First-principles data

1. O$_{4}$SiSn in Cmmm, No. 65, under biaxial strain of -1.5% in the (010) plane: PBE0@PBE theoretical bandgap 5.17 eV
2. CuNSr in P6$_{3}$/mmc, No. 194: PBEsol theoretical bandgap 0.00 eV
3. titanium diselenide in P-3m1, No. 164, using the HfSe$_{2}$ cell parameters: r2SCAN (remark: doubtful: so small a gap may close between the k-points) theoretical bandgap 0.02 eV; vs observed: unstrained TiSe2 (P-3m1): band gap 0.07 eV
4. B1 aluminum nitride: GW (G0W0@PBE) theoretical bandgap 6.06 eV; vs observed: AlN (phase not stated): band gap 6.28 eV (5 K, direct, optical absorption)
5. cubic germanium telluride: GW (G0W0@PBE) theoretical bandgap 0.55 eV; vs observed: GeTe (amorphous): optical gap 0.7 eV (298 K, Tauc extrapolation, optical absorption)
6. Ga$_{2}$InSb$_{3}$ in P3m1, No. 156: r2SCAN (remark: doubtful: so small a gap may close between the k-points) theoretical bandgap 0.03 eV
7. cubic PbTiO3 in Pm-3m: HSEsol theoretical bandgap 2.65 eV
8. niobium pentoxide in Pmmn, No. 59, using the V$_{2}$O$_{5}$ cell parameters: HSE06 theoretical bandgap 3.83 eV; vs observed: unstrained Nb2O5 (U3O8 type): band gap 3.3 eV
9. Ga$_{4}$In$_{4}$SSe$_{7}$ in P3m1, No. 156: PBE+D3(BJ) theoretical bandgap 0.44 eV
10. B$_{4}$Cr$_{3}$ in Immm, No. 71, under biaxial strain of +2% in the (001) plane: r2SCAN+rVV10 theoretical bandgap 0.00 eV; vs observed: unstrained B4Cr3 (Immm): band gap 0 eV (metallic, no gap)
11. Janus SSeSn in P3m1, No. 156, under biaxial strain of +2.4% in the (0001) plane: GW (G0W0@PBE) theoretical bandgap 1.09 eV; vs observed: SSeSn (alloy, P-3m1): band gap 1.59 eV (nanostructure, diffuse reflectance)
12. hexagonal lanthanum oxide in P-3m1, No. 164, uniaxial [0001] strain of -2%: PBE+D3(BJ) theoretical bandgap 3.79 eV; vs observed: unstrained La2O3 (P-3m1): band gap 6.0 eV (approximate)